DFT results

At the DFT (PBEsol) level, Hf5ZrC4N2 [C2/m] shows a cell volume per atom of 12.0 A^3/atom.
According to PET-OMAD-S+D3(BJ) (machine-learned potential), CH₇N₇O₄ [Pc] has a cell volume per atom of 8.9 A^3/atom. Experiment gives CH7N7O4 (Pc) a volume of 9.59 Å³/atom (293 K, diffraction).
According to DFT (PBEsol), ordered CoSi₀.₅Ge₀.₅ [Cm] (+1.6% uniaxial strain along [001]) has a cell volume per atom of 12.2 A^3/atom.
At the TM level, BaMg2LaFe [P4/mmm] (-1% biaxial strain in the (001) plane) shows a cell volume per atom of 27.1 A^3/atom.
At the DFT (PBEsol) level, InAu2SnBi [C2/m] shows a cell volume per atom of 24.6 A^3/atom.
According to hybrid DFT (HSE06), InGaB2P4 [C2] (C2 order) has a cell volume per atom of 16.6 A^3/atom.
According to DFT (r2SCAN), Sn4Cd2Se3Te3 [P2/m] (at 2 GPa) has a cell volume per atom of 27.4 A^3/atom.
At the DFT (r2SCAN) level, scheelite-type calcium molybdate [I4₁/a] shows a cell volume per atom of 13.0 A^3/atom. When it is measured, the volume is 12.99 Å³/atom (298 K, diffraction).
According to DFT (r2SCAN), PdTa₃ [Pm-3n] has a cell volume per atom of 17.2 A^3/atom.
At the optPBE-vdW level, N₃PZn₂ [Cmce] shows a cell volume per atom of 10.5 A^3/atom.
At the DFT (PBEsol) level, Rb3OsO4 [I4/mmm] shows a cell volume per atom of 19.7 A^3/atom.
According to PET-OMat-S (machine-learned potential), Co₂MgMn [R-3m] has a cell volume per atom of 12.1 A^3/atom.
At the hybrid DFT (HSE06) level, HfN₂OTi [I4mm] shows a cell volume per atom of 15.5 A^3/atom.
At the SevenNet-l3i5 (machine-learned potential) level, C₂Hf₃Sb [P6₃/mmc] (-0.75% biaxial strain in the (0001) plane) shows a cell volume per atom of 15.9 A^3/atom.
According to DFT (r2SCAN), CsHI2 [I4/mcm] (-0.5% uniaxial strain along [100]) has a cell volume per atom of 42.9 A^3/atom.
At the PET-OMAD-S (machine-learned potential) level, KS₂Zr [R-3m] shows a cell volume per atom of 21.7 A^3/atom.